First-principles data

[r2SCAN meta-GGA] NaHf3N4 [No. 194]: cell volume per atom = 12.4 Å³/atom
[r2SCAN meta-GGA] Ti5AlSb3 [Cmcm]: cell volume per atom = 18.5 Å³/atom
[r2SCAN+rVV10] Er5Rh2Te2 [No. 64]: cell volume per atom = 24.9 Å³/atom
[r2SCAN meta-GGA] Li4BaAl6O12 [No. 217]: cell volume per atom = 13.4 Å³/atom
[r2SCAN+U] Ba16Cu7ThHfTe7O48 [P4/mmm]: cell volume per atom = 14.0 Å³/atom
[r2SCAN meta-GGA] Y4GaN3 [P63/mmc]: cell volume per atom = 17.2 Å³/atom
[r2SCAN meta-GGA] EuYRh6B4 [No. 47]: cell volume per atom = 13.2 Å³/atom
[r2SCAN meta-GGA] Ni3ZnGaAl [No. 156]: cell volume per atom = 11.7 Å³/atom
[r2SCAN meta-GGA] BeGeN2 [No. 26]: cell volume per atom = 9.2 Å³/atom
[r2SCAN+rVV10] pyrite-type zinc diselenide: cell volume per atom = 20.6 Å³/atom
[r2SCAN meta-GGA] BaCu2Au3 [No. 191]: cell volume per atom = 20.0 Å³/atom
[r2SCAN meta-GGA] Ti3Sn2O8 [R-3m]: cell volume per atom = 16.0 Å³/atom
[r2SCANh] AuInGa14O24 [No. 1]: cell volume per atom = 10.9 Å³/atom
[r2SCAN+rVV10] Na4Ag2MnCl8 [C2/m]: cell volume per atom = 22.4 Å³/atom
[r2SCAN+U] CsTlW2O8 [No. 147]: cell volume per atom = 20.1 Å³/atom
[r2SCAN+U] Cs3Mo2O8 [No. 12]: cell volume per atom = 21.7 Å³/atom
[r2SCAN meta-GGA] Y2OS2 [Pnma]: cell volume per atom = 20.0 Å³/atom [measured: Y2OS2 (P21/c): volume 19.20 Å³/atom (293 K, diffraction)]
[r2SCAN meta-GGA] Ac2TeSe2 [No. 122]: cell volume per atom = 33.3 Å³/atom
[r2SCAN meta-GGA] TlIn3As2P2 [No. 35]: cell volume per atom = 27.6 Å³/atom
[vdW-DF-cx] Lu2Sc2O4(OH)2Se [No. 166]: cell volume per atom = 12.2 Å³/atom
[r2SCAN meta-GGA] antiperovskite Ni3ZnN: cell volume per atom = 10.3 Å³/atom
[r2SCAN meta-GGA] PdCu2Al3 [No. 164]: cell volume per atom = 13.3 Å³/atom
[r2SCAN meta-GGA] Zn2PtO4 [No. 91]: cell volume per atom = 11.1 Å³/atom
[r2SCAN meta-GGA] La2PF2 [No. 164]: cell volume per atom = 20.9 Å³/atom